Pt3Ni2In [P4/mmm, tetragonal] by DFT (LDA) (remark: doubtful: the cells may be in different spin or electronic states, so their differences needn't come from the stated change) => volume 14 Å³/atom
Li3Tl2Br5 [C2/m, monoclinic] by DFT-HSE06 => volume 28 Å³/atom
wurtzite BeO, -1% (10-10) biaxial strain by DFT-r2SCAN => volume 7 Å³/atom; vs lab value: unstrained BeO (P63mc): volume 6.90 Å³/atom (diffraction)
TlTeS [Cmcm], at 4.5 GPa by DFT-r2SCAN => volume 25 Å³/atom
Ta4Nb3Ti [P4/mmm, tetragonal] by DFT-r2SCAN => volume 18 Å³/atom
HfSc3Ta4Ga4 [I4mm, tetragonal] by DFT-r2SCAN => volume 19 Å³/atom
Ti6SiAs [Pm-3, cubic] by r2SCAN-L => volume 16 Å³/atom
CdIn2Se4 [P-42m] by DFT-PBEsol => volume 28 Å³/atom